Simulation summary

Ga$_{3}$AlNSb$_{2}$As (Pm)
functional: DFT (PBEsol)
cell volume per atom: 21.5 Å3/atom

B1 MgSe, uniaxial [111] strain of -3%
functional: DFT (PBEsol)
cell volume per atom: 19.9 Å3/atom

Ti6CN5 (P-6m2)
functional: r2SCAN meta-GGA
cell volume per atom: 9.9 Å3/atom

BaAg$_{2}$SiTe$_{3}$Se (Cm)
functional: rev-vdW-DF2
cell volume per atom: 31.1 Å3/atom

Hf$_{2}$SnS$_{3}$Se$_{3}$ (P3m1), +1.5% isotropic strain within the (0001) plane
functional: DFT-LDA
cell volume per atom: 22.7 Å3/atom

Hg$_{2}$Zn$_{4}$S$_{3}$Se$_{3}$ (P3m1), uniaxial [0001] strain of -1%
functional: HSE06 hybrid DFT
cell volume per atom: 23.4 Å3/atom

CaSc$_{2}$Pt$_{3}$ (P4/mmm)
functional: HSE06 hybrid DFT
cell volume per atom: 19.0 Å3/atom

B2 CoGa (Pm-3m), +2% biaxial strain in the (111) plane
functional: MACE-MPA-0 (machine-learned potential)
cell volume per atom: 12.3 Å3/atom
lab value: unstrained CoGa (Pm-3m): volume = 11.98 Å³/atom (diffraction)

Ge3C (Imm2)
functional: HSE06 hybrid DFT
cell volume per atom: 17.1 Å3/atom

LaRuGe (P4/nmm)
functional: r2SCAN+rVV10
cell volume per atom: 21.8 Å3/atom

H$_{3}$F$_{2}$ (P1)
functional: r2SCAN+D3(BJ)
cell volume per atom: 11.1 Å3/atom

Ge$_{6}$S$_{2}$Se$_{3}$Te (P2/m)
functional: DFT (PBEsol)
cell volume per atom: 21.3 Å3/atom

ordered Mg$_{0.2}$Cd$_{0.4}$Hg$_{0.4}$Se (I-4m2)
functional: r2SCAN+SOC
cell volume per atom: 28.5 Å3/atom

Sr$_{2}$ZnO$_{3}$ (Imm2)
functional: r2SCAN meta-GGA
cell volume per atom: 15.0 Å3/atom

TaNbB4 (Pmma), 2 + 2 superlattice
functional: r2SCAN+rVV10
cell volume per atom: 9.2 Å3/atom

tetragonal scheelite BiVO4 (I41/a)
functional: PET-OMAD-S (machine-learned potential)
cell volume per atom: 12.6 Å3/atom
lab value: BiVO4 (Pbcn): volume = 13.51 Å³/atom (diffraction)

Pb$_{4}$SbBiO (I4mm)
functional: SevenNet-0 (machine-learned potential)
remark: doubtful: it relaxed to a cell whose proportions differ from the given one's by over 8%
cell volume per atom: 30.0 Å3/atom

ordered Hg$_{0.25}$Mg$_{0.75}$Se$_{0.75}$Te$_{0.25}$ (P3m1)
functional: r2SCAN+D3(BJ)-ATM
cell volume per atom: 28.2 Å3/atom

Cd$_{4}$Hg$_{2}$S$_{3}$Se$_{3}$ (Cm)
functional: PET-OMAD-S (machine-learned potential)
cell volume per atom: 26.6 Å3/atom

Rb2MnI4 (I4/mmm)
functional: DFT-LDA
cell volume per atom: 39.2 Å3/atom

ZrCr$_{5}$Ga$_{2}$ (P-4m2)
functional: HSE06 hybrid DFT
cell volume per atom: 13.3 Å3/atom

K$_{3}$Ag$_{3}$P$_{2}$ (R-3m)
functional: r2SCAN meta-GGA
cell volume per atom: 26.4 Å3/atom

Mg$_{2}$Co$_{3}$Ga (R-3m), +2% isotropic strain within the (0001) plane
functional: SevenNet-l3i5 (machine-learned potential)
cell volume per atom: 14.3 Å3/atom

RuB$_{2}$ (Pmmn), +1% isotropic strain within the (100) plane
functional: HSE06 hybrid DFT
cell volume per atom: 8.9 Å3/atom
lab value: unstrained RuB2 (Pmmn): volume = 8.97 Å³/atom (diffraction)

MgCdInBi (Pmmm), uniaxial [001] strain of -1.6%
functional: mBEEF
cell volume per atom: 24.9 Å3/atom

MnRh$_{2}$Al$_{3}$ (P4/mmm)
functional: SevenNet-0 (machine-learned potential)
cell volume per atom: 13.5 Å3/atom

Ca$_{2}$PtP (Amm2)
functional: HSE06 hybrid DFT
cell volume per atom: 23.2 Å3/atom

Sc$_{2}$ZrAl$_{6}$ (P6/mmm)
functional: DFT (PBEsol)
cell volume per atom: 17.8 Å3/atom

Ta$_{4}$NiCo (I422)
functional: r2SCAN meta-GGA
cell volume per atom: 15.4 Å3/atom

TiW2CN2 (Cm)
functional: HSE06 hybrid DFT
cell volume per atom: 9.9 Å3/atom

Ba3PbSbSe2Br (Immm)
functional: PET-OMAD-S (machine-learned potential)
cell volume per atom: 35.9 Å3/atom

Li$_{2}$H$_{6}$PtO$_{6}$ (P-3), -2.25% isotropic strain within the (0001) plane
functional: r2SCAN+D3(BJ)
cell volume per atom: 7.0 Å3/atom